Calculated properties

tetragonal CdBeO$_2$ in I$\bar{4}$2d, at 6 GPa
functional: PBEsol
lowest optical phonon frequency at Γ (imaginary shown as negative): 120.2 cm^-1
ε$_∞$ (isotropic average): 4.711
polarization-averaged long-wavelength refractive index: 2.170
Δn (n$_e$ − n$_o$): -0.011

cubic HgMg$_3$S$_4$ in P$\bar{4}$3m, +3% biaxial strain in the (110) plane, other dimensions held
functional: PBEsol+D4
ε(0): 9

Mg3Pt2Au in P4/mmm
functional: AM05
lowest optical phonon frequency at Γ (imaginary shown as negative): 62.72 cm^-1

monoclinic Bi$_2$Sc$_6$PS$_3$ in C2/m
functional: LDA
V/N: 20 Å^3/atom

tetragonal PtMo$_2$Nb in P4/mmm
functional: PBEsol
C$_{13}$: 224.8 GPa
C$_{33}$: 298.0 GPa
C$_{44}$: 129.6 GPa
direction-averaged Drude plasma frequency: 7.399 eV
in-plane Drude plasma frequency: 7.333 eV
intraband plasma frequency ω$_p$ (E ∥ c): 7.529 eV

monoclinic Bi$_4$CdZnSr$_4$ in Cm
functional: PBEsol
VRH shear modulus G: 16.24 GPa
aggregate Young's modulus Y (VRH): 41.30 GPa
frequency of the highest optical mode at Γ in the computed cell: 149.0 cm^-1
mixing energy relative to Sr$_2$CdBi$_2$ and Sr$_2$ZnBi$_2$ in the Cmc21 structure: 2.258 meV/atom
Voigt-Reuss-Hill Poisson ratio ν$_{VRH}$: 0.271
longitudinal wave speed c$_L$ in a polycrystal: 2.765 km s⁻¹

Ga4AlN5 in I-4m2, at 4 GPa
functional: PBEsol
remark: without LO-TO splitting
highest optical phonon frequency at Γ: 778 cm^-1

tetragonal AgLi$_3$Ru$_2$Sc$_6$ in I4mm
functional: r2SCAN+rVV10
E$_{form}$: -0.2 eV atom⁻¹

cubic SnAuPd in F$\bar{4}$3m
functional: PBEsol
E$_{form}$: -0.1 eV atom⁻¹

TiRu2IrAl2 in Cmmm
functional: r2SCAN
cell length a: 4.291 Å
lattice parameter b: 12.64 Å
unit-cell parameter c: 3.033 Å
theoretical density: 10.02 g cm⁻³
average nearest-neighbour interatomic distance: 2.588 Å

tetragonal PtNiMo$_2$Ti$_8$ in I4/mmm, +1.5% biaxial strain in the (100) plane, other dimensions held
functional: PBEsol
N(E) within ~0.4 eV of E$_F$: 1.331 states/eV per atom
strain energy: 7.261 meV/atom
average in-plane stress (σ$_{xx}$ + σ$_{yy}$)/2 (tensile > 0): 4.840 GPa

tetragonal Si$_2$CGe in P$\bar{4}$m2, at 10 GPa
functional: r2SCAN+D3(BJ)-ATM
V/N: 14 Å^3/atom

NaTlS3 in Cm
functional: PBEsol
cell length a: 8.642 Å
lattice parameter b: 7.011 Å
unit-cell parameter c: 4.284 Å
theoretical density: 4.352 g cm⁻³
average nearest-neighbour interatomic distance: 2.429 Å
average S nearest-neighbor distance: 2.100 Å

M-type TaLuO$_4$ in C2/c, -1.5% uniaxial strain along [001]
functional: r2SCAN
remark: without LO-TO splitting
highest optical phonon frequency at Γ: 832 cm^-1

monoclinic Hg$_3$NI$_3$ in Pm
functional: r2SCAN
remark: doubtful: the gap is so narrow that the bands may be inverted
hole effective mass m$_h$* harmonically averaged over directions: 0.738 m_0

tetragonal Ga$_2$Rh$_3$Nb in P4/mmm
functional: HSE06
V/N: 14 Å^3/atom

hexagonal ZnS, -1.2% uniaxial strain along [11-20]
functional: PBEsol
V/N: 19 Å^3/atom
experiment: unstrained ZnS (P63mc): volume 19.81 Å³/atom (diffraction)

tetragonal Au$_3$V in P4/nmm
functional: r2SCAN
cell length a: 3.116 Å
unit-cell parameter c: 13.64 Å
theoretical density: 16.09 g cm⁻³
average nearest-neighbour interatomic distance: 2.743 Å

hexagonal Sn$_2$AgIrMg$_4$ in P$\bar{6}$m2
functional: rVV10
E$_{form}$: -0.2 eV atom⁻¹

tetragonal Co$_2$CaBP in I4mm
functional: LDA
V/N: 12 Å^3/atom

rhombohedral ScInO$_3$ in R3c
functional: G0W0+BSE
refractive index at 589 nm including excitonic effects: 2.209

KYIn2Cl6 in R3
functional: r2SCAN
E$_{form}$: -1.9 eV atom⁻¹

orthorhombic Au$_3$La$_2$Si in Pmm2
functional: vdW-DF-cx
remark: doubtful: it includes the strain energy of another functional's geometry
E$_{form}$: -0.8 eV atom⁻¹

triclinic AlInZn$_3$Se$_3$S$_3$ in P1
functional: r2SCAN
E$_{form}$: -0.9 eV atom⁻¹